First-principles data

orthorhombic Ga3AlAs4 (Pmm2), (100) in-plane biaxial strain of +2% by PBEsol -> reciprocal of the direction-averaged inverse hole effective mass 0.077 m_e, E_strain 8.037 meV atom⁻¹, avg. in-plane stress (+ = tension) 2.863 GPa
tetragonal SiO2 (I4/mmm), at 9 GPa by PBEsol (remark: doubtful) -> reciprocal of the direction-averaged inverse hole effective mass 1.755 m_e
Ba4Zn2AsPBi2 (Cm), -1.5% biaxial strain in the (001) plane by PBE+D3(BJ) (remark: doubtful) -> reciprocal of the direction-averaged inverse hole effective mass 0.233 m_e
InGa3Se4 (P3m1) by PBE+D3(BJ) -> reciprocal of the direction-averaged inverse hole effective mass 0.171 m_e
rhombohedral ScInGa2O6 (R3), at 6 GPa by PBE (remark: doubtful) -> reciprocal of the direction-averaged inverse hole effective mass 2.826 m_e
trigonal K2Sn2PSb (P3m1) by PBEsol (remark: doubtful: the gap is so narrow that the bands may be inverted) -> reciprocal of the direction-averaged inverse hole effective mass 0.213 m_e
CdZn2O3 (Cm) by RPBE -> reciprocal of the direction-averaged inverse hole effective mass 0.284 m_e
orthorhombic CdZn6O7 (Imm2), same cell size and shape as MgZn6O7 by PBE -> reciprocal of the direction-averaged inverse hole effective mass 0.282 m_e
3R-MoS2 by r²SCAN+rVV10 -> reciprocal of the direction-averaged inverse hole effective mass 0.733 m_e; vs experiment: MoS2 (2H, P63/mmc): hole mass 0.8 m_e (in the basal plane, 20 K, ARPES)
cubic Tl2MgZnH6 (Fm-3m), (110) in-plane biaxial strain of +1.6% by PBEsol (remark: doubtful) -> reciprocal of the direction-averaged inverse hole effective mass 0.489 m_e
cubic AlLaO3 (Pm-3m) by LDA (remark: doubtful) -> reciprocal of the direction-averaged inverse hole effective mass 0.889 m_e
monoclinic GaAl2N3 (Cm), biaxially strained by +1.5% in the (010) plane, cell otherwise fixed by LDA -> reciprocal of the direction-averaged inverse hole effective mass 0.650 m_e
orthorhombic Ge2SSe (Pmn21) by LDA -> reciprocal of the direction-averaged inverse hole effective mass 0.298 m_e
MgCdZn2O4 (P3m1), +2% uniaxial strain along [11-20], other dimensions held by PBE -> reciprocal of the direction-averaged inverse hole effective mass 0.648 m_e, E_strain 2.350 meV atom⁻¹, uniaxial stress (tension positive) 3.048 GPa
orthorhombic Ba2SrTi2SnO9 (Cmmm) by PBE+rVV10L (remark: doubtful) -> reciprocal of the direction-averaged inverse hole effective mass 1.171 m_e
orthorhombic Al3PAs2 (Cmc21), +3% strain along [010], no Poisson relaxation by PBEsol+D3 -> reciprocal of the direction-averaged inverse hole effective mass 0.323 m_e